| Crystal | Space group | Case | observed | Functional | Remark | Result |
|---|---|---|---|---|---|---|
| InGa4P5 | I-4m2 | - | - | PET-OMat-S+D3(BJ) (machine-learned potential) | - | lowest q = 0 optical phonon frequency ν_opt (minus sign if imaginary) 57.84 cm⁻¹; mean phonon thermal conductivity κph at a temperature of 300 K 40.85 W m⁻¹ K⁻¹; phonon thermal conductivity perpendicular to the c-axis at room temperature 48.01 W m⁻¹ K⁻¹; κl,avg (300 K, no isotope scattering) 42.90 W m⁻¹ K⁻¹ |
| KScSeTe | No. 160 | - | - | DFT-PBEsol | - | εs 16 |
| nickel monosilicide | No. 129 | lattice fixed to that of PdSi | unstrained NiSi (Pnma): band gap 0 eV (a metal, no gap) | DFT-HSE06 | - | calculated electronic band gap 0.0 eV |
| B2 CoAl | Pm-3m | +1.5% shear strain between [001] and [110] | - | DFT-r2SCAN | without LO-TO splitting | highest optical phonon frequency at Γ 359 cm⁻¹ |
| HgSSn | No. 156 | - | - | DFT (LDA) | - | formation energy per atom -0.3 eV/atom |
| PtTa2V | No. 123 | - | - | MACE-MPA-0 (machine-learned potential) | - | bulk modulus B 209 GPa |
| AsBeLi | No. 186 | - | - | BEEF-vdW | - | calculated minimum direct band gap 1.849 eV |
| F2K | No. 139 | - | - | DFT-HSE06 | - | calculated electronic band gap 0.0 eV |
| Be2HgS4Zn | No. 160 | - | - | DFT-PBEsol | doubtful | εs 11 |
| CuH2Hf2 | No. 139 | - | - | SevenNet-0 (machine-learned potential) | doubtful: it relaxed to a cell whose proportions differ from the given one's by over 8% | formation energy per atom -0.3 eV/atom |
| Cd6SSeTe4 | No. 5 | lattice fixed to that of Hg6SeSTe4 | - | DFT-HSE06 | - | mean nearest-neighbour distance 2.799 Å; average distance from the Cd site to the atoms in its nearest-neighbour shell 2.860 Å |
| indium monoantimonide | No. 136 | - | InSb (sphalerite, F-43m): band gap 0.18 eV (at Γ) | DFT-HSE06 | - | calculated electronic band gap 0.3 eV |